We ran PBE+U on Li4SbFe3O8 (space group C2/m) and found that its mean atomic volume is 10.0 Å^3/atom.

We ran GFN1-xTB (tight binding) on ordered Ge0.25Si0.75 (space group P-4m2) (ε_biax = -3% in the (001) plane) and found that its lowest ω_opt(Γ) (< 0 if imaginary) is 95.14 cm⁻¹.

We ran PBEsol on Zr4Al3C6 (space group P63/mmc) (-3% uniaxial strain along [0001]) and found that its mean atomic volume is 11.9 Å^3/atom.

When LuIn3 (space group Pm-3m) (constrained to the LaIn3 lattice) is calculated with PBEsol, the vL (polycrystal) is 2.588 km s⁻¹, the speed of sound (shear waves, polycrystal) is 1.379 km s⁻¹ and the θD from elastic constants is 154.7 K. When unstrained LuIn3 (Pm-3m) is measured, the Debye temperature is 151 K (single crystal, Grüneisen-Bloch fit to resistivity).

When IrIn (space group Pm-3m) (ε_biax = +2% in the (001) plane) is calculated with PBE (remark: without LO-TO splitting), the top zone-centre optical mode is 152 cm⁻¹.

We ran PBE on L10 FePd (space group P4/mmm) (at 2.5 GPa) and found that its density of states N(E) averaged over approximately EF ± 0.2 eV is 0.678 states/eV per atom, its ⟨vF⟩ is 4.520 10⁵ m/s, its spin polarization near the Fermi level is -58.99 % and its maximum atom-resolved spin moment is 3.016 Bohr magnetons. Measurements on FePd (P4/mmm) at ambient pressure find an ordered moment of 3.01 μB (for Fe, extrapolated from room temperature to 0 K, by neutron diffraction).

We ran r2SCAN on HfN (space group P-6m2) and found that its mean atomic volume is 11.8 Å^3/atom. In experiments on HfN (Fm-3m), the volume is 11.53 Å³/atom (diffraction).

We ran PBE+rVV10L on an ultrathin sheet of ordered TiSe1.5S0.5 (strained +1.5% along both in-plane axes) and found that its E(ε) − E(0) is 4.732 meV per atom and its average in-plane stress (tensile positive) is 1.476 N/m.

We ran PBEsol on TiTaO4 (space group Cmmm) (constrained to the YTaO4 lattice) and found that its net magnetic moment μ is 0.16 μ_B/atom.

When Al2B2N3P (space group Pmm2) (P = 2 GPa) is calculated with rev-vdW-DF2, the maximum first-shell Al–neighbour separation r_max is 1.947 Å and the relative volume change is -5.150 %.

When NaBa2LaTi4O12 (space group P4/mmm) is calculated with SevenNet-0 (machine-learned potential) (remark: without LO-TO splitting), the top zone-centre optical mode is 781 cm⁻¹.

We ran r2SCAN on Cu3Au-type Ni3Pt and found that its density of states N(E) averaged over approximately EF ± 0.2 eV is 1.244 states/eV per atom, its ⟨vF⟩ is 2.928 10⁵ m/s, its spin polarization near the Fermi level is -75.39 % and its maximum atom-resolved spin moment is 0.852 Bohr magnetons.

We ran PBE+D3(BJ) on ordered Ga0.5Al0.5N (space group P3m1) (+2% strain applied along the [0001] axis) and found that its direction-averaged hole mass mh (harmonic mean) is 0.591 m0.

We ran PBE on Pr2Mn3Sn5 (space group Ibam) and found that its lattice constant a is 10.69 Å, its lattice parameter b is 13.50 Å and its c-axis lattice parameter is 6.379 Å.

When TiSiO4 (space group F-43m) (+1.5% biaxial strain in the (001) plane) is calculated with LDA+U, the E(ε) − E(0) is 2.239 meV per atom and the ⟨σ∥⟩ (tension positive) is 1.165 GPa.

When Pt (space group Im-3m) is calculated with LDA (VWN), the ⟨vF⟩ is 6.584 10⁵ m/s.